First-principles data

Crystal & Space group & Case & Theory & Remark & Result & expt. \\
\hline
intermetallic La$_{2}$Rh$_{2}$Au & Cmmm & - & GGA-PBEsol & without LO-TO splitting & highest phonon wavenumber at q = 0 (without LO–TO splitting) 148 cm^-1 & - \\
Ba$_{5}$SbP$_{2}$ & Fmmm & substitutional As impurity at the P site (AsP), 1/8 substitution & r²SCAN+SOC & doubtful: it includes the strain energy of another functional's geometry & ΔE$_{sub}$ -0.21 eV & - \\
yttrium hypocarbide & Fd$\bar{3}$m & (001) face, slab thickness = 7.7 Å & LDA & - & work function 2.25 eV & Y2C (R-3m): work function 2.9 eV (polycrystal, photoelectron spectroscopy) \\
tungsten vanadium iridium oxide WV$_{2}$IrO$_{8}$ & Imm2 & substitutional Mo impurity at the vanadium site (Mo$_{V}$) (site 2 of 2), 1/6 substitution & GGA-PBEsol & - & ΔE$_{sub}$ 1.65 eV & - \\
zinc aluminum oxide Zn$_{3}$Al$_{2}$O$_{6}$ & R3m & - & HSE & - & calculated width of the largest electronic gap close to E$_{F}$ 3.503 eV; calculated E$_{LUMO}$ − E$_{HOMO}$ 3.503 eV & - \\
In$_{5}$As$_{4}$Sb & Imm2 & (100) face, slab thickness = 8.7 Å & optB86b-vdW & - & IP 4.94 eV & - \\
intermetallic TiMnAl$_{2}$ & P4/mmm & neutral Ti monovacancy (VTi), supercell of 32 atoms & HSE & - & average DOS within approximately ±0.4 eV of the Fermi level 0.378 states/eV per atom; degree of spin polarisation around E$_{F}$ -24.33 %; maximum local spin moment 3.725 μ_B & - \\
NbAsTe & C2/m & Mo substituting for Nb, 1 in 10 & r²SCAN+SOC & - & average DOS within approximately ±0.4 eV of the Fermi level 0.603 states/eV per atom & - \\
cementite-type Cr$_{3}$C & - & (010) face, slab thickness = 6.6 Å & r²SCAN & doubtful & mean nearest-neighbor separation 2.029 Å; geometric slab thickness excluding atomic radii 6.115 Å; minimum distance between any two atoms 1.958 Å & - \\
strontium palladium silicide SrPdSi$_{3}$ & I4mm & (100) face, slab thickness = 6.4 Å & HSE & doubtful & average DOS within approximately ±0.2 eV of the Fermi level 0.331 states/eV per atom & - \\
Ca$_{4}$LaB$_{3}$O$_{10}$ & Cm & substitutional S impurity at the O site (SO) (site 2 of 6), 1/20 substitution & HISS & - & calculated width of the largest electronic gap close to E$_{F}$ 6.358 eV; calculated E$_{LUMO}$ − E$_{HOMO}$ 6.358 eV & - \\
melilite-type Ba$_{2}$CuGe$_{2}$O$_{7}$ & - & substitutional P impurity at the O site (PO) (next to 2 Ge), 1/28 substitution & PBEsol+DMFT & doubtful: the run may have ended in a false, metastable or unconverged electronic or spin state & largest local d moment surviving at long times in the paramagnet 0.955 μ_B; largest instantaneous d-shell magnetic moment 0.987 μ_B & - \\
francium thallium iodide Fr$_{2}$Tl$_{3}$I$_{5}$ & C2/m & (010) face, slab thickness = 7.6 Å & r²SCAN & - & calculated band gap E$_{g}$ 3.02 eV & - \\
potassium thallium chloride KTlCl$_{2}$ & P4/mmm & neutral Tl monovacancy (VTl), 32-atom supercell, referenced to the pure elements & GGA-PBEsol & - & formation energy E$_{f}$ 1.86 eV & - \\
intermetallic La$_{2}$PtZn$_{3}$Ga$_{4}$ & P$\bar{4}$m2 & - & optPBE-vdW & - & average DOS within approximately ±0.4 eV of the Fermi level 0.462 states/eV per atom & - \\
stannite Cu$_{2}$ZnGeTe$_{4}$ & - & substitutional Nb impurity at the Ge site (NbGe), 1/5 substitution & PET-OMat-S+D3(BJ) (machine-learned potential) & - & ΔE$_{sub}$ 0.63 eV & - \\
cesium potassium indium iodide CsKIn$_{2}$I$_{4}$ & P2/m & neutral K-on-In antisite (KIn) (site 2 of 2), 32-atom supercell, referenced to the pure elements & N12 & doubtful: it includes the strain energy of another functional's geometry & formation energy E$_{f}$ -2.10 eV & - \\
Fe5Ni6Ge & Immm & (001) surface, 15.7 Å film & HSE & - & average DOS within approximately ±0.2 eV of the Fermi level 0.316 states/eV per atom & - \\
intermetallic Sc$_{5}$Co & C2/m & (100) face, slab thickness = 10.1 Å & HSEsol & - & average DOS within approximately ±0.2 eV of the Fermi level 0.843 states/eV per atom & - \\
zirconium tritelluride & P2$_{1}$/m & nanosheet, 3 monolayers & rVV10 & doubtful & cleavage energy 0.35 J/m² & - \\
barium titanium oxide Ba$_{2}$Ti$_{2}$O$_{5}$ & P4/mmm & - & GGA-PBEsol & - & average DOS within approximately ±0.4 eV of the Fermi level 0.381 states/eV per atom & - \\
intermetallic Ta$_{2}$WAu & Ama2 & - & OFR2 & - & calculated band gap E$_{g}$ 0.00 eV & - \\
alpha-rubidium azide & - & - & r²SCAN & - & bulk elastic modulus 23 GPa & bulk modulus 24 GPa \\
YRhZnCd3 & R3m & - & GGA-PBEsol & - & bulk elastic modulus 103 GPa & - \\
TiMo$_{3}$S$_{5}$Se$_{3}$ & Cm & substitutional Sb impurity at the Se site (SbSe) (site 2 of 3), 1/6 substitution & rVV10 & - & ΔE$_{sub}$ 1.76 eV & - \\
Ta4AlB10 & P6/mmm & Ti substituting for Ta (site 1 of 2), 25% Ti & r²SCAN & - & a 3.048 Å; unit-cell parameter c 16.59 Å; doped-site bond distance d$_{avg}$, averaged over the 12 nearest neighbours 2.391 Å; ΔV$_{atom}$/V$_{atom}$ -1.404 % & - \\
MnGa$_{2}$S$_{3}$Te & P1 & - & r²SCAN & - & maximum local spin moment 4.360 μ_B & - \\
intermetallic Pd$_{2}$Au$_{3}$Sn$_{2}$ & C2/m & (010) face, slab thickness = 5.2 Å & r²SCAN & - & work function 4.67 eV & - \\
antiperovskite Sc$_{3}$InN & Pm$\bar{3}$m & substitutional Ga impurity at the In site (GaIn), 1/7 substitution & r²SCAN & - & a 4.443 Å; doped-site bond distance d$_{avg}$, averaged over the 12 nearest neighbours 3.110 Å; ΔV$_{atom}$/V$_{atom}$ -0.814 % & - \\
intermetallic PtCu$_{3}$ & I4/mmm & (100) face, slab thickness = 3.7 Å & HSE & doubtful & average DOS within approximately ±0.2 eV of the Fermi level 0.304 states/eV per atom & - \\
cesium potassium iodide Cs$_{2}$KI$_{3}$ & P$\bar{3}$m1 & (10$\bar{1}$0) face, slab thickness = 13.6 Å & HSE12 & - & IP 6.17 eV & - \\
RuGeSi & P4/nmm & - & mBEEF & - & average DOS within approximately ±0.2 eV of the Fermi level 0.231 states/eV per atom & - \\